Computed values

| formula | symmetry | case | functional | remark | result | measured |
|---|---|---|---|---|---|---|
| SrGeSe2 | Cm | - | r2SCAN-L | - | formation enthalpy -1.21 eV atom⁻¹ | - |
| Nb | Fddd, #70 | biaxially strained by +0.75% in the (010) plane | GFN1-xTB (tight binding) | doubtful: it relaxed to a cell whose proportions differ from the given one's by over 8% | volume per atom 19.6 Å3/atom | unstrained Nb (Im-3m): volume 18.07 Å³/atom (diffraction) |
| CaAu$_4$Sb$_2$ | R-3m, #166 | - | HSE06 hybrid DFT | - | bulk modulus K 61 GPa | - |
| Co$_2$NiRu$_5$ | I4/mmm, #139 | - | r2SCAN meta-GGA | - | formation enthalpy 0.21 eV atom⁻¹ | - |
| ZnLa$_3$O | Pm-3m, #221 | - | r2SCAN meta-GGA | - | lowest zone-centre optic mode frequency (negative when imaginary) 54.08 cm⁻¹ | - |
| BaHgSbH | P4/nmm | on the lattice of BaHgAsH | DFT (PBEsol) | - | average nearest-neighbor distance ⟨d$_{NN}$⟩ 2.738 Å; average of the 4 shortest interatomic distances from the Sb site 2.895 Å | - |
| ScZr$_3$O | Pm-3m, #221 | - | MACE-MPA-0 (machine-learned potential) | - | lowest zone-centre optic mode frequency (negative when imaginary) 82.35 cm⁻¹ | - |
| Zr3C2As | P63/mmc | - | r2SCAN meta-GGA | - | room-temperature resistivity 27.8 μΩ cm | - |